Simulation summary

* SnSi<sub>6</sub>C<sub>7</sub> (R3m): r²SCAN a-axis length 3.149 angstrom, cell parameter along the c axis 54.30 angstrom, crystallographic density D<sub>x</sub> 3.968 g/cc, mean NN distance 1.893 angstrom, minimum first-shell coordination distance d<sub>min</sub> of C 1.838 angstrom, maximum first-shell C–neighbour separation r<sub>max</sub> 2.044 angstrom
* antifluorite K<sub>2</sub>Te: r2SCAN+D3(BJ) volume per atom 44 Å³/atom [observed: volume = 45.15 Å³/atom (diffraction)]
* ordered Hg<sub>0.5</sub>Cd<sub>0.5</sub> (R-3m): GGA-PBE average DOS within approximately ±0.2 eV of the Fermi level 0.355 states/eV per atom, Fermi-surface average of v<sub>F</sub> 12.36 10⁵ m/s
* B<sub>4</sub>NSb<sub>3</sub> (Pmm2): PET-MAD-S 1.6+D3(BJ) (machine-learned potential) volume per atom 15 Å³/atom
* Ga2GeSiO7 (Cm): GGA-PBEsol computed lowest direct band-gap energy E<sub>dir</sub> 3.123 eV
* IrCo3Si4 (R3), -1% biaxial strain in the (0001) plane: GFN1-xTB (tight binding) (remark: without LO-TO splitting) top zone-centre optical mode 400 cm-1
* WC-type NbN, -1% [0001] uniaxial strain: WC average DOS within approximately ±0.2 eV of the Fermi level 0.126 states/eV per atom, ΔE vs. the undeformed cell 2.538 meV per atom, longitudinal stress in uniaxial tension (+) or compression (−) -7.566 GPa
* SiGeO4 (P1): GGA-PBEsol CBM effective mass 0.60 m₀
* WSSe, atomically thin sheet: HSEsol (remark: doubtful: the step to a band edge, which was taken from another method's bands, may not hold here) workfunction 4.9 eV
* CuC<sub>5</sub>N<sub>3</sub>H<sub>4</sub>S (P2<sub>1</sub>), +1% (001) biaxial strain: PBE+D3(BJ) maximum first-shell Cu–neighbour separation r<sub>max</sub> 1.992 angstrom, strain perpendicular to the (001) plane -1.030 %
* CuZnS<sub>2</sub> (Pmc2<sub>1</sub>): GGA-PBEsol (remark: doubtful: it includes the strain energy of another functional's geometry) E<sub>f</sub> -0.5 eV/atom
* K<sub>2</sub>Ge<sub>2</sub>PSb (P3m1): PET-MAD-S 1.6 (machine-learned potential) volume per atom 29 Å³/atom
* Fe<sub>2</sub>CoPd (P4/mmm): DFT-LDA average DOS within approximately ±0.2 eV of the Fermi level 0.860 states/eV per atom, Fermi-surface average of v<sub>F</sub> 2.881 10⁵ m/s, spin polarisation in the vicinity of the Fermi level -62.08 %, largest local spin magnetic moment μ<sub>spin</sub> 2.754 μ_B
* Na<sub>2</sub>CoAlO<sub>4</sub> (C2/m): PET-MAD-S 1.6 (machine-learned potential) G<sub>H</sub> 102.2 GPa, isotropic Young's modulus in the Voigt–Reuss–Hill (VRH) scheme 246.5 GPa, Voigt-Reuss-Hill Poisson ratio ν<sub>VRH</sub> 0.206, v<sub>L</sub> (polycrystal) 7.946 km/s, transverse wave speed c<sub>T</sub> in a polycrystalline solid 4.836 km/s, θ<sub>D</sub> from the mean sound velocity 756.3 K
* KFe<sub>2</sub>As<sub>2</sub> (I4/mmm): DFT-LDA average DOS within approximately ±0.2 eV of the Fermi level 0.924 states/eV per atom, spin polarisation in the vicinity of the Fermi level -63.78 %, largest local spin magnetic moment μ<sub>spin</sub> 0.760 μ_B
* FeVS<sub>2</sub>Se<sub>2</sub> (P-6m2): PBE+D3(BJ) magnetization M 0.4 μB/atom
* Hf<sub>2</sub>ZrTiO<sub>8</sub> (Pmm2): GGA-PBE (remark: doubtful) hole effective mass (harmonic mean over directions) 1.222 m₀
* InGa<sub>3</sub>TeSe<sub>3</sub> (P3m1), +1% [11-20] uniaxial strain: r2SCAN+D4 ΔE vs. the undeformed cell 0.651 meV per atom, longitudinal stress in uniaxial tension (+) or compression (−) 0.755 GPa
* CuCdZn2O4 (Pm): MACE-MPA-0 (machine-learned potential) (remark: without LO-TO splitting) top zone-centre optical mode 484 cm-1
* RuCoNiSi<sub>6</sub> (P3m1), -1% [11-20] uniaxial strain: GGA-PBE volume per atom 14 Å³/atom
* HgPbF<sub>6</sub> (P4/mmm): r2SCAN+D3(BJ) E<sub>f</sub> -1.8 eV/atom
* HfZrVN3 (P3m1), -2.4% biaxial strain in the (0001) plane: revTPSS (remark: doubtful) average DOS within approximately ±0.2 eV of the Fermi level 0.467 states/eV per atom
* 2H-SnS<sub>2</sub>: GW (G0W0@PBE) computed electronic band gap 2.1 eV [observed: band gap = 2.3 eV (hexagonal)]
* W3MoO12 (P4mm), +1.6% biaxial strain in the (001) plane: GGA-PBE average in-plane stress (tensile positive) 6.638 GPa
* Mn3CoSi4 (R3), -2% uniaxial strain along [0001]: GGA-PBE volume per atom 11 Å³/atom
* Hf<sub>3</sub>S<sub>4</sub>Se<sub>2</sub>, atomically thin sheet: WC computed electronic band gap 0.9 eV
* InAlAsSb (Pmm2), +0.75% biaxial strain in the (100) plane: GGA-PBE volume per atom 30 Å³/atom
* Li2SnF6 (P-31m): r²SCAN elastic constant C<sub>33</sub> 127.4 GPa, elastic constant C<sub>44</sub> 51.61 GPa, Voigt-Reuss-Hill Poisson ratio ν<sub>VRH</sub> 0.237, v<sub>L</sub> (polycrystal) 5.349 km/s, transverse wave speed c<sub>T</sub> in a polycrystalline solid 3.142 km/s, θ<sub>D</sub> from the mean sound velocity 471.5 K
* TmMn3Cd2 (P6/mmm): GGA-PBE E<sub>f</sub> 0.2 eV/atom
* ThRu<sub>2</sub>Sn<sub>2</sub> (I4/mmm): PET-OMat-S (machine-learned potential) G<sub>H</sub> 30.93 GPa, isotropic Young's modulus in the Voigt–Reuss–Hill (VRH) scheme 85.81 GPa, elastic constant C<sub>11</sub> 153.6 GPa, elastic constant C<sub>12</sub> 133.4 GPa, elastic constant C<sub>13</sub> 94.20 GPa, elastic constant C<sub>33</sub> 191.2 GPa
* chalcopyrite CuGaSe<sub>2</sub> (I-42d), external pressure of 6 GPa: SCAN computed electronic band gap 0.7 eV [observed: CuGaSe2 (I-42d) at ambient pressure: band gap = 1.69 eV (single crystal, listed with 7.7 K photoluminescence data)]
* B1 CsBr: GGA-PBEsol volume per atom 46 Å³/atom